DFT results

When the (021) face of Sr4GeN4 (C2/c, no. 15) is calculated with DFT (r2SCAN), the surface energy is 0.74 J m-2.
We ran DFT (r2SCAN) on BaSrZrTiN4 (P4mm, no. 99) and found that its shear modulus G is 45 GPa and its Young's modulus is 119 GPa.
We ran DFT (r2SCAN) on Sc2TaPd9 (P4/mmm, no. 123) and found that its density is 10.97 g/cc, its energy above the convex hull of competing phases is -10 meV atom⁻¹, its cohesive energy is 5.18 eV atom⁻¹ and its DOS at the Fermi level is 0.15 per eV per atom.
We ran DFT (PBEsol) on AgAl4O7 (C2/m, no. 12) and found that its density is 4.35 g/cc and its energy above the convex hull of competing phases is 83 meV atom⁻¹.
When MgZn4S5 (I-4m2, no. 119) is calculated with DFT (r2SCAN), the magnetic moment per atom is 0.00 μ_B/atom.
We ran HSE06+D3 on TlAl7P8S32 (P-4) and found that its theoretical band-gap energy is 2.91 eV.
When LiNiAu6 (Fm-3m, no. 225) is calculated with DFT (r2SCAN), the magnetic moment per atom is 0.00 μ_B/atom.
When a neutral O vacancy in Ba6Zn2Ta3WO18 (I4/mmm) is calculated with DFT (r2SCAN), the vacancy-induced Δμ_tot is 2 μB.
We ran DFT (r2SCAN) on Zn22Be3S24 (P1, no. 1) and found that its formation energy per atom is -0.94 eV atom⁻¹.
We ran DFT (r2SCAN) on Y17Zr2N21 (P4mm, no. 99) and found that its magnetic moment per atom is 0.00 μ_B/atom.
Experimentally, TaSi2 (P6222) has a Young's modulus of 357 GPa. Experimentally, TaSi2 (P6422) has a shear modulus of 151 GPa (295 K, resonant ultrasound spectroscopy). We ran DFT (r2SCAN) on TaSi2 (tantalum disilicide) (Fddd, no. 70) and found that its shear modulus G is 127 GPa and its Young's modulus is 307 GPa.
We ran DFT (r2SCAN) on Hf7AgB12Bi (P3m1, no. 156) and found that its average surface energy of the equilibrium crystal shape is 0.85 J m-2, its surface area fraction of the dominant form on the equilibrium crystal shape is 79 % and its elongation of the equilibrium crystal shape is 1.
When Ta2V3B12 (C2/m, no. 12) is calculated with DFT (r2SCAN), the magnetic moment per atom is 0.00 μ_B/atom.
When Ti5Ga3 (P63/mcm, no. 193) is calculated with DFT (r2SCAN), the site magnetic moment (max.) is 0.47 μB, the magnetization is 0.16 T, the absolute DOS spin polarization at EF is 44 % and the energy advantage of parallel spin alignment over the best alternative arrangement is 8 meV per magnetic atom.
We ran derived from HSE06, and from the study of a defect (r2SCAN, against HSE06's band edges) on interstitial H in HfO2 (Pca21) and found that its formation energy of H⁺ with the Fermi level at the H donor level is 2.14 eV.
When CsAcO2 (P4/nmm, no. 129) is calculated with r2SCAN+rVV10, the volume per atom is 25.9 Å³/atom.
When Zr2O(AsO4)2 (Cmce, no. 64) is calculated with DD-r2SCANH with spin-orbit coupling, the DD-r2SCANH minimum direct gap minus fundamental gap is 0.00 eV.
When Rb2PdAu2 (Cmce, no. 64) is calculated with r2SCAN+rVV10, the bulk elastic modulus is 41 GPa.
When the (20-25) surface of Hf2W3Re (R-3m) is calculated with DFT (r2SCAN), the work function φ is 3.93 eV.
When the (0001) face of Al2GeS4 (P-3m1, no. 164) is calculated with r2SCAN+rVV10, the E_vac − E_VBM (semilocal DFT) is 4.73 eV and the electron affinity (semilocal DFT) is 3.19 eV.
We ran DFT (r2SCAN) on Ti3Mo2Au3C4 (P63/mmc, no. 194) and found that its magnetic moment per atom is 0.00 μ_B/atom.
When Mg35Mn4GeO40 (C2/m, no. 12) is calculated with r2SCAN+U, the m*e along the lightest axis is 19.55 m0, the splitting between the lowest and next conduction bands at the conduction band minimum is 0.08 eV, the closest approach in energy of the next band to the lowest conduction band in the vicinity of the CBM is 0.00 eV, the energy separation between the CBM and the opposite-spin conduction band edge is 0.00 eV, the mh* along the lightest direction is 30.59 m0 and the splitting between the top two valence bands at the VBM is 0.02 eV.
When Ag2GaAlO4 (Pc, no. 7) is calculated with hybrid DFT (HSE06), the volume per atom is 13.3 Å³/atom.
When Sr3Ge7Si5O27 (P1, no. 1) is calculated with an optimally tuned hybrid (PBE-based, with a spin-orbit correction), the theoretical difference between the minimum direct gap and the fundamental gap with the optimally tuned hybrid functional is 0.00 eV.